In2Ga2AlP5 [Cm] | PBEsol | cell volume per atom 22.1 Å³ per atom
BeAl [P-6m2], at 12 GPa | rev-vdW-DF2 | cell volume per atom 11.5 Å³ per atom
Au4VO4 [I-42m] | PBEsol | cell volume per atom 14.9 Å³ per atom
ordered In0.5Ga0.125Al0.375N [Cm], (001) biaxial strain, ε = -0.5% | PBE | cell volume per atom 13.3 Å³ per atom
wurtzite GaAs [P63mc], +0.75% biaxial strain in the (0001) plane | Tersoff (force field) | cell volume per atom 22.8 Å³ per atom [measured: unstrained GaAs (F-43m): volume 22.59 Å³/atom (diffraction)]
W2C [Pnnm] | PET-OMAD-S (machine-learned potential) | cell volume per atom 12.3 Å³ per atom
ordered Ge0.75Si0.25 [P3m1] | PBEsol | cell volume per atom 22.1 Å³ per atom
TiSnS4 [P-3m1], at 1 GPa | PBE+D3(BJ) | cell volume per atom 19.9 Å³ per atom